Simulation summary

Measurements on HgS (P3221) find a = 4.14, c = 9.49 Å (cinnabar) and a density of 8.1 g/cm³ (alpha, 298 K). We ran PBE+D3(BJ) on cinnabar (HgS) (space group P3221) and found that its a-axis lattice constant is 4.175 angstrom, its c is 9.513 angstrom, its ρ is 8.072 g/cm^3 and its mean nearest-neighbour distance is 2.399 angstrom.
We ran LDA on CdHg2STe2 (space group P3m1) and found that its lowest zone-center optical phonon frequency (negative if imaginary) is 17.32 cm^-1.
We ran PBE+U on CoMn3F8 (space group P-4) and found that its formation energy per atom is -2.78 eV/atom.
We ran PBEsol on WS3 (space group P4/ncc) (at 1.5 GPa) and found that its average volume per atom is 22.1 Å^3/atom.
When Ga3In2YSc3Sb9 (space group P31m) is calculated with PBE, the mean density of states in a window of roughly ±0.4 eV centred on EF is 0.540 states/eV per atom.
We ran SevenNet-l3i5 (machine-learned potential) on AlSc2N3 (space group I4/mmm) and found that its isotropic shear modulus μ (Hill approximation) is 136.8 GPa, its Hill Young's modulus EH is 338.4 GPa, its C11 is 410.4 GPa, its C12 is 103.5 GPa, its C13 is 137.3 GPa and its C33 is 355.7 GPa.
When ordered W0.6Mo0.4 (space group I4/mmm) is calculated with PBEsol, the computed energy gap is 0.00 eV.
When ordered Na0.5Li0.5AsF6 (space group R-3m) (at 6 GPa) is calculated with PBE, the average volume per atom is 13.5 Å^3/atom.
We ran MACE-MPA-0 (machine-learned potential) on Ge3Hf3N8 (space group Pm) and found that its isotropic shear modulus μ (Hill approximation) is 38.25 GPa, its Hill Young's modulus EH is 100.0 GPa, its ν (Hill average) is 0.308, its polycrystalline P-wave velocity is 4.389 km/s, its S-wave velocity of the polycrystalline material is 2.312 km/s and its ΘD (elastic) is 316.8 K.
When HfSnS4 (space group P-4m2) is calculated with MACE-MPA-0 (machine-learned potential), the lowest zone-center optical phonon frequency (negative if imaginary) is 49.53 cm^-1.
We ran PET-OMat-S (machine-learned potential) on Zn4SnSiO8 (space group I-4) (-1% biaxial strain in the (110) plane) and found that its total energy per atom referenced to zero strain is 1.407 meV per atom and its mean biaxial stress (tension positive) is -1.728 GPa.
We ran MACE-MPA-0 (machine-learned potential) on TiTaHf2O8 (space group P-4m2) and found that its formation energy per atom is -3.28 eV/atom.
We ran HSE06@PBE on Ga2AlAs2Sb (space group Imm2) (-0.75% uniaxial strain along [100]) and found that its computed smallest direct gap is 1.094 eV.
When Ga3Y (space group Pm-3m) is calculated with optB88-vdW, the mean density of states in a window of roughly ±0.2 eV centred on EF is 0.420 states/eV per atom, the isotropic shear modulus μ (Hill approximation) is 35.29 GPa, the Hill Young's modulus EH is 90.02 GPa, the C11 is 113.8 GPa, the C12 is 43.36 GPa and the C44 is 35.35 GPa.
When TaSi5C3Ge3 (space group P3m1) is calculated with PBE, the formation energy per atom is 0.34 eV/atom.
We ran PBE on a sheet of NbSe2 and found that its mean density of states in a window of roughly ±0.2 eV centred on EF is 0.872 states/eV per atom.
Experiment gives AgCl (Fm-3m) a volume of 21.33 Å³/atom (diffraction). We ran PBEsol on rock-salt AgCl and found that its average volume per atom is 20.2 Å^3/atom.
When Sb2AlP3 (space group P-3m1) is calculated with PBE, the formation energy per atom is 0.01 eV/atom.
Experimentally, ZrSiS (P4/nmm) has a = 3.544 Å (tetragonal) and a density of 4.91 g/cm³ (tetragonal, directly measured density). We ran LDA on ZrSiS (space group P4/nmm) and found that its a-axis lattice constant is 3.492 angstrom, its c is 7.981 angstrom, its ρ is 5.167 g/cm^3, its mean nearest-neighbour distance is 2.567 angstrom, its minimum first-shell coordination distance d_min of S is 2.616 angstrom and its distance from S to its farthest first-shell neighbor is 2.787 angstrom.
We ran PBEsol on an atomically thin sheet of BiSbS3 (remark: doubtful) and found that its electron affinity χ is 5.26 eV.
When Co11Rh (space group Pmm2) is calculated with PET-OMat-S (machine-learned potential), the average volume per atom is 11.1 Å^3/atom.
When ordered Sn0.25Ge0.75S (space group Cm) is calculated with PBEsol, the ρ is 4.715 g/cm^3, the mean nearest-neighbour distance is 2.440 angstrom, the a-axis lattice constant is 11.41 angstrom, the unit cell dimension b is 7.609 angstrom, the c is 4.002 angstrom and the ∠(a, c) of the conventional cell is 109.6 degrees.
When WMoMnB2 (space group Cmmm) (-2.25% biaxial strain in the (001) plane) is calculated with PBEsol, the average volume per atom is 10.1 Å^3/atom.
We ran PBE on SnLiMg (space group F-43m) and found that its average volume per atom is 22.3 Å^3/atom.
We ran PBE+D3(BJ) on ReTiW2S8 (space group P3m1) (uniaxially strained by +1% along [11-20]) and found that its total energy per atom referenced to zero strain is 0.640 meV per atom and its uniaxial stress (tension positive) is 1.390 GPa.
We ran SCAN on AuTi (space group Pmma) (at 9 GPa) and found that its net magnetic moment μ is 0.48 μB/atom.
In experiments on unstrained Cs2SiF6 (Fm-3m), the volume is 19.52 Å³/atom (diffraction). We ran PET-MAD-S 1.6 (machine-learned potential) on Cs2SiF6 (space group Fm-3m) (uniaxially strained by -1% along [111]) and found that its average volume per atom is 19.4 Å^3/atom.
We ran PBEsol0 on Na5Cl4Br (space group R-3m) and found that its computed energy gap is 6.14 eV.
We ran HSEsol on pyrite-type RuSe2 and found that its computed smallest direct gap is 1.245 eV.
When CaZn3O4 (space group Amm2) (+2% biaxial strain in the (010) plane) is calculated with PBEsol, the hole effective mass mh* harmonically averaged over directions is 0.664 mₑ, the total energy per atom referenced to zero strain is 5.796 meV per atom and the mean biaxial stress (tension positive) is 3.498 GPa.
When Cd2SeTe (space group P3m1) is calculated with SCAN, the average volume per atom is 31.5 Å^3/atom.
When ordered CoNiAs1.5P0.5 (space group Pmm2) is calculated with LDA, the mean density of states in a window of roughly ±0.2 eV centred on EF is 0.618 states/eV per atom.